K2GeBr6 in Fm-3m by PBE (remark: doubtful) → hole eff. mass (directional harmonic avg.) 1.183 m0
RbO3Br in R3m, fixed CsO3Br cell by PBEsol (remark: doubtful) → hole eff. mass (directional harmonic avg.) 4.663 m0
lead titanium tin oxide (Pb2TiSnO6) in Pmm2, fixed Pb2ZrSnO6 cell by PBEsol → hole eff. mass (directional harmonic avg.) 0.826 m0
ordered Sc0.5Al0.5BN2 in P1, P1-type order, 67% pairs of dissimilar atoms by optB86b-vdW → hole eff. mass (directional harmonic avg.) 1.226 m0
ordered Sc0.5In0.25Al0.25N in Pmmm, (001) plane strained biaxially by +1.5% by PBEsol → hole eff. mass (directional harmonic avg.) 0.308 m0, strain energy 6.746 meV per atom, mean in-plane stress (negative in compression) 6.726 GPa
ordered Sn1.5Ge0.5SiN4 in Pm, (001) plane strained biaxially by +3% by PBEsol → hole eff. mass (directional harmonic avg.) 1.960 m0, strain energy 13.50 meV per atom, mean in-plane stress (negative in compression) 5.347 GPa
AlGa3O6 in Cm, +2% uniaxial strain along [001], other dimensions held by PBE → hole eff. mass (directional harmonic avg.) 3.464 m0, strain energy 3.821 meV per atom, σ_uniaxial (tensile > 0) 6.127 GPa
SnZrS3Se in P3m1 by PBE+D3(BJ) → hole eff. mass (directional harmonic avg.) 0.311 m0
NaLaHfSnO6 in I-4, -0.8% uniaxial strain along [110] by PBEsol → hole eff. mass (directional harmonic avg.) 1.728 m0, strain energy 0.705 meV per atom, σ_uniaxial (tensile > 0) -1.972 GPa
lithium silver chloride (LiAgCl2) in P4/mmm by rev-vdW-DF2 → hole eff. mass (directional harmonic avg.) 0.624 m0
3R-MoS2 by non-SCC DFTB+LJ (tight binding) → hole eff. mass (directional harmonic avg.) 0.651 m0 [observed: MoS2 (2H, P63/mmc): hole mass 0.8 m_e (in the basal plane, 20 K, ARPES)]
Sb2Te3 in Pnma, under uniaxial strain of -2.4% in the [001] direction by optB88-vdW (remark: doubtful: the gap is so narrow that the bands may be inverted) → hole eff. mass (directional harmonic avg.) 0.610 m0 [observed: unstrained Sb2Te3 (R-3m): hole mass 0.34 m_e (300 K)]
BaGeMoO6 in P312 by rVV10 → hole eff. mass (directional harmonic avg.) 2.999 m0
GeC in P3m1, -1.5% biaxial strain in the (0001) plane by LDA → hole eff. mass (directional harmonic avg.) 0.495 m0
cubic perovskite PbCsBr3, under uniaxial strain of +1.2% in the [110] direction by PBEsol → hole eff. mass (directional harmonic avg.) 0.136 m0, strain energy 0.248 meV per atom, σ_uniaxial (tensile > 0) 0.170 GPa [observed: unstrained PbCsBr3 (Pnma): hole mass 0.24 m_e (single crystal, angle-resolved photoelectron spectroscopy)]
ordered MoS1.5Se0.5 in Pmm2, +3.6% biaxial strain parallel to (010), zero out-of-plane strain by GFN1-xTB (tight binding) (remark: doubtful: it relaxed to a cell whose proportions differ from the given one's by over 8%) → hole eff. mass (directional harmonic avg.) 1.356 m0, strain energy 25.52 meV per atom, mean in-plane stress (negative in compression) 5.746 GPa
yttrium tantalum oxide (Y3TaO7) in C222_1, under uniaxial strain of +2% in the [010] direction by PBE → hole eff. mass (directional harmonic avg.) 1.841 m0
tungsten oxide (WO3) in P-42_1m by r²SCAN (remark: doubtful) → hole eff. mass (directional harmonic avg.) 1.683 m0
TiZr2GeO8 in Cm, P = 20 GPa by LAK (remark: doubtful) → hole eff. mass (directional harmonic avg.) 4.068 m0
NaYZr2O6 in Pmm2 by PBEsol (remark: doubtful) → hole eff. mass (directional harmonic avg.) 1.984 m0
SrZnO2 in Pnma by PBE (remark: doubtful) → hole eff. mass (directional harmonic avg.) 1.202 m0
BaInO2I in Cmcm by PBEsol (remark: doubtful) → hole eff. mass (directional harmonic avg.) 1.242 m0
lead oxide (Pb2O3) in P2_1/c, under uniaxial strain of +3.6% in the [100] direction by PBEsol → hole eff. mass (directional harmonic avg.) 2.234 m0, strain energy 6.355 meV per atom, σ_uniaxial (tensile > 0) 3.736 GPa
InSbSe3 in R3m, (0001) plane strained biaxially by +0.75% by rVV10 → hole eff. mass (directional harmonic avg.) 0.361 m0, strain energy 0.807 meV per atom, mean in-plane stress (negative in compression) 0.626 GPa